Simulation summary

At the r2SCAN level, tetragonal Ti4NiSi (P4/mcc, No. 124) shows an average volume per atom of 15.2 Å³/atom.
According to r2SCAN, monoclinic Sr2ScSbO6 (P21/c, No. 14) has an average volume per atom of 13.0 Å³/atom.
At the r2SCAN+rVV10 level, tetragonal BaCuAgSb2 (P4/nmm, No. 129) shows an average volume per atom of 24.8 Å³/atom.
Experimentally, Pb4Zn2Si3O11(SO4) (P21) has a volume of 14.39 Å³/atom (diffraction). At the r2SCAN level, monoclinic Pb4Zn2Si3O11(SO4) (P21, No. 4) shows an average volume per atom of 14.3 Å³/atom.
According to r2SCAN+rVV10, rhombohedral Pb2SbAt (R-3m, No. 166) has an average volume per atom of 36.4 Å³/atom.
At the r2SCAN level, LaNiAlN (P4/nmm) shows an average volume per atom of 16.1 Å³/atom.
At the r2SCAN+rVV10 level, monoclinic Ac2CdCl8 (C2/m, No. 12) shows an average volume per atom of 27.9 Å³/atom.
According to r2SCAN+rVV10, AgBSe2 (P-1) has an average volume per atom of 23.0 Å³/atom.